At the PBE+U level, Sr2ScCoO5 [Ima2] shows an E_form of -2.92 eV per atom. According to DFT-PBE, BaPbCuO3 [Imm2] (P = 2.5 GPa) has an electronic DOS in a window of about ±0.2 eV centered on the Fermi energy of 0.119 states/eV per atom. At the revPBE level, B2 CoAl [Pm-3m] (at 6 GPa) shows an atomic volume of 11.4 A^3/atom. According to PET-OMat-S (machine-learned potential), HfZr [P-6m2] (+3% (0001) biaxial strain) (remark: without LO-TO splitting) has a top zone-centre optical mode of 129 cm-1. According to optB88-vdW, FePtNi6 [P4/mmm] has a total magnetic moment per atom of 0.83 μB per atom. According to DFT-PBE, ZrVSi2 [Pmmm] has an E_form of -0.34 eV per atom. According to DFT-PBEsol, lanthanum copper oxyselenide (LaCuOSe) [P4/nmm] (uniaxial strain ε = +1% along [100]) has a calculated minimum direct energy gap of 1.414 eV. Experimentally, unstrained LaCuOSe (ZrCuSiAs type, P4/nmm) has a band gap of 2.8 eV. At the PET-MAD-S 1.6+D3(BJ) (machine-learned potential) level, BiBr3 [P21/c] shows an atomic volume of 35.2 A^3/atom. In experiments on it, the volume is 33.01 Å³/atom (diffraction).